Simulation summary

When TiVSi4 (F222) is calculated with PBEsol, the formation energy is -0.61 eV atom⁻¹.

We ran a calculation of effective masses (r²SCAN on HSE06's structure, without spin-orbit coupling) on Li2SrGeO4 (lithium strontium germanate) (I-42m) and found that its mh* along the lightest direction is 3.58 m_0, its mh* along the heaviest direction is 3.60 m_0, its splitting between the top two valence bands at the VBM is 0.21 eV, its minimum CB to CB+1 separation ΔE_min around the CBM is 1.88 eV and its smallest energy separation to the next band among states near the valence band maximum is 0.10 eV.

When Cs2Nb3ReO12 (R3) is calculated with DD-r²SCANH with spin-orbit coupling, the DD-r2SCANH minimum direct gap minus fundamental gap is 0.02 eV.

We ran HSE06 on BaCaGe (Pnma) and found that its calculated smallest direct band-gap energy Eg,dir is 0.66 eV.

We ran r²SCAN+rVV10 on orthorhombic barium diiodide and found that its calculated smallest direct band-gap energy Eg,dir is 3.65 eV.

When P4O7 (tetraphosphorus heptaoxide) (P1) is calculated with HSE06, the atomic volume is 16.8 Å³ per atom. As measured, P4O7 (P21/c) has a volume of 15.11 Å³/atom (diffraction).

When ZrSiI (P4/nmm) is calculated with r²SCAN+rVV10, the density is 5.73 g/cm^3, the decomposition energy ΔEd (compound minus competing phases) is 191 meV/atom, the cohesive energy Ec is 4.85 eV atom⁻¹ and the electronic DOS g(EF) is 0.35 per eV per atom.

When Bi2Te3 (R3m) is calculated with rev-vdW-DF2, the net magnetic moment μ is 0.00 μB/atom.